Computed values

Compound, Symmetry, System, Method, Remark, Result, experiment
Sc2BiO2 (scandium bismuth oxide), "I4/mmm, no. 139", -, r²SCAN+rVV10, -, density of states within about 0.4 eV of the Fermi energy 0.116 states/eV per atom, -
Fe-Cu-Al compound Fe2CuAl3, "P4/mmm, no. 123", under uniaxial strain of +0.75% in the [110] direction, r2SCAN, "doubtful: the cells may be in different spin or electronic states, so their differences needn't come from the stated change", net magnetization 0.62 μB per atom, -
AgCuHgSnTe4, "I-4, no. 82", under 8 GPa pressure, r2SCAN, -, volume per atom 28.2 A^3/atom, -
SrZn2GaGe (strontium zinc gallium germanide), "I4mm, no. 107", -, HISS, -, density of states within about 0.2 eV of the Fermi energy 0.186 states/eV per atom, -
hexagonal PtSn, -, -, rVV10, without LO-TO splitting, ω_max(Γ) 170 cm⁻¹, -
Ca-Pd-Al compound CaPdAl6, "P4/mmm, no. 123", -, HSE06, without LO-TO splitting, ω_max(Γ) 408 cm⁻¹, -
Pd2InF8 (palladium indium fluoride), "C2/m, no. 12", "ε = +1% along [010], all other strain components zero", PBEsol, -, lowest optical phonon frequency at Γ (imaginary shown as negative) 56.85 cm⁻¹, -
ordered Mg0.4Zn0.6Te, "I-4m2, no. 119", "ε = +1.5% along [110], all other strain components zero", HSE06, -, "calculated direct gap E_g,dir 2.387 eV", -
Cs2Pb2I2Cl3Br, "Amm2, no. 38", -, PBEsol, -, directionally averaged hole effective mass (harmonic mean) 0.205 m_0; Voigt–Reuss–Hill shear modulus 8.52 GPa; Young's modulus E in the Hill approximation 22.24 GPa; highest Γ-point phonon frequency of the simulation cell 217.5 cm⁻¹; Voigt-Reuss-Hill Poisson ratio ν_VRH 0.306; polycrystalline longitudinal sound velocity 2.514 km s⁻¹, -
TaNb3Mo4, Pmm2, -, PET-OMAD-S (machine-learned potential), -, volume per atom 16.7 A^3/atom, -
CuAgHgSnS4, "I-4, no. 82", +2.25% (001) biaxial strain, HSE06, -, calculated energy gap 0.76 eV, -
MgPbPAs, I212121, -, HSE06, -, calculated energy gap 0.76 eV, -
YHfSb (yttrium hafnium antimonide), "P4/nmm, no. 129", -, PET-MAD-S 1.6 (machine-learned potential), -, formation energy -0.87 eV per atom, -
MnO (manganese oxide), "P63mc, no. 186", in the CdO lattice, PBEsol, -, maximum atom-resolved spin moment 4.295 Bohr magnetons, "unstrained MnO (Fm-3m): ordered moment = 5 μB (for Mn, neutron diffraction)"
Ta-Al-Cu compound TaAlCu4, "F-43m, no. 216", -, MACE-MPA-0 (machine-learned potential), -, volume per atom 13.0 A^3/atom, -
Ir3Ga, P4/mmm, -, PBEsol, without LO-TO splitting, ω_max(Γ) 213 cm⁻¹, -
Au3NbSeTe3, "R3m, no. 160", -, PBEsol, -, electron band mass 0.53 m_0, -
ZnGa2STeSe2, P1, -, PBEsol+D3(BJ), -, volume per atom 23.2 A^3/atom, -
Pd2GaSi (palladium gallium silicide), "P4/mmm, no. 123", -, r2SCAN, -, density 9.044 g/cm3; average nearest-neighbour interatomic distance 2.612 Å; lattice constant a 3.020 Å; unit cell dimension c 6.255 Å; Pd-site bond length averaged over the 13 nearest neighbours 2.781 Å, -
NaScTe2 (sodium scandium telluride), "P-3m1, no. 164", -, PET-OMAD-S (machine-learned potential), -, lowest optical phonon frequency at Γ (imaginary shown as negative) 92.09 cm⁻¹, -
Cu2InGaSe2Te2, C2, +3% biaxial strain in the (001) plane, PBEsol, -, volume per atom 26.4 A^3/atom, -
Ca2MnI6 (calcium manganese iodide), "P-31m, no. 162", -, HISS, -, calculated energy gap 4.63 eV, -
V-Ni compound VNi, "P4/nmm, no. 129", -, MS-PBEl, -, density of states within about 0.4 eV of the Fermi energy 0.883 states/eV per atom, -
Ba-Sr-Zn-In compound BaSrZn2In2, "Cm, no. 8", -, HSE06, -, calculated energy gap 0.00 eV, -
AgPN2, "I-42d, no. 122", -, LDA, -, ⟨ε_∞⟩ 6.098; n_∞ (orientational average) 2.469; optical anisotropy Δn (n_e − n_o) -0.067, -
Zr4GaC2S, "P-6m2, no. 187", -, PBEsol, -, formation energy -1.16 eV per atom, -
Mg3BeS4 (magnesium beryllium sulfide), "R-3m, no. 166", -, PBEsol, without LO-TO splitting, ω_max(Γ) 461 cm⁻¹, -
Mg2ScWS6, R3, -, HSE06, "doubtful: the run may have ended in a false, metastable or unconverged electronic or spin state", density of states within about 0.4 eV of the Fermi energy 0.344 states/eV per atom, -
TaMoN, P4/nmm, -, LDA, -, volume per atom 11.9 A^3/atom, volume = 12.34 Å³/atom (diffraction)
Hg4CdSe2Te3, "Imm2, no. 44", -, r2SCAN, -, density 7.339 g/cm3; average nearest-neighbour interatomic distance 2.761 Å; lattice constant a 4.554 Å; b-axis length 4.556 Å; unit cell dimension c 31.75 Å; Cd-site bond length averaged over the 4 nearest neighbours 2.755 Å, -
LaAgCdP2 (lanthanum silver cadmium phosphide), "P3m1, no. 156", -, LAK, -, calculated energy gap 1.14 eV, -
Sr-Ba-Al compound Sr2BaAl, "P4mm, no. 99", -, SevenNet-0 (machine-learned potential), -, Voigt–Reuss–Hill shear modulus 7.40 GPa; Young's modulus E in the Hill approximation 19.37 GPa; elastic stiffness c11 25.41 GPa; elastic stiffness c12 11.17 GPa; elastic stiffness c13 13.33 GPa; elastic stiffness c33 24.66 GPa, -